We ran PET-MAD-S 1.6 (machine-learned potential) on Ag5Sn (space group C2) and found that its incompressibility is 85 GPa.

When monoclinic HfRuI₂Br₄ (space group C2/m) is calculated with rVV10, the incompressibility is 17 GPa.

When HfZr3Pd2 (space group P4mm) is calculated with DFT-PBEsol, the incompressibility is 139 GPa.

When cubic NaTaF₆ (space group Fm3̄m) is calculated with DFT-HSE06, the incompressibility is 24 GPa. Experimentally, it has a bulk modulus of 14.47 GPa (high-pressure powder diffraction).

We ran MACE-MPA-0 (machine-learned potential) on rhombohedral Cd₄SnTe₅ (space group R3̄m) and found that its incompressibility is 43 GPa.

When tetragonal Sc₆Co₂Ni₃Pt (space group I4mm) is calculated with PET-OMat-S (machine-learned potential), the incompressibility is 112 GPa.

When rhombohedral BaRuF₆ (space group R3̄m) is calculated with SevenNet-l3i5 (machine-learned potential), the incompressibility is 52 GPa.

We ran PET-OMat-S (machine-learned potential) on tetragonal ZnPbBi₂ (space group I4̄2d) and found that its incompressibility is 32 GPa.

When tetragonal Cs₂RbKH₄ (space group P4/mmm) is calculated with DFT-HSE06, the incompressibility is 11 GPa.

When trigonal BiGaSeO₆ (space group P312) is calculated with PET-OMat-S (machine-learned potential), the incompressibility is 140 GPa.

We ran MACE-MPA-0 (machine-learned potential) on tetragonal LiNaSO₄ (space group I4̄) and found that its incompressibility is 37 GPa.

We ran DFT-PBEsol on MgLaCuP2 (space group P3m1) and found that its incompressibility is 83 GPa.

We ran SevenNet-0+D3(BJ) (machine-learned potential) on BaHfN2 (space group I-42d) and found that its incompressibility is 76 GPa.

When orthorhombic Hg₃ZnSe₂Te₂ (space group Amm2) is calculated with DFT-PBEsol, the incompressibility is 48 GPa.

We ran MACE-MPA-0 (machine-learned potential) on cubic Sr₆ZrO₈ (space group Fm3̄m) and found that its incompressibility is 79 GPa.

We ran SevenNet-0+D3(BJ) (machine-learned potential) on monoclinic Sr₄SbAs₃H₄ (space group Cm) (remark: doubtful: it relaxed to a cell whose proportions differ from the given one's by over 8%) and found that its incompressibility is 31 GPa.

We ran DFT-PBEsol on Ta3Mo5 (space group P-4m2) and found that its incompressibility is 256 GPa.

When trigonal LaPbSbO₆ (space group P312) is calculated with PET-MAD-S 1.6 (machine-learned potential), the incompressibility is 125 GPa.

We ran BLYP on cubic SrMgLa₂ (space group Fm3̄m) and found that its incompressibility is 26 GPa.

When rhombohedral KRb₂Cu₃AsP (space group R3m) is calculated with DFT-PBEsol, the incompressibility is 26 GPa.

When cubic Co₂GaGe (space group Fm3̄m) is calculated with MACE-MPA-0 (machine-learned potential), the incompressibility is 187 GPa.

When BeMn3Te4 (space group P3m1) is calculated with SevenNet-0 (machine-learned potential) (remark: not the ground state), the incompressibility is 43 GPa.

We ran DFT-PBEsol on ZrPd2 (space group Fddd) and found that its incompressibility is 179 GPa.

When tetragonal ZrWMo₂Si₈ (space group P4/mmm) is calculated with DFT-PBEsol, the incompressibility is 195 GPa.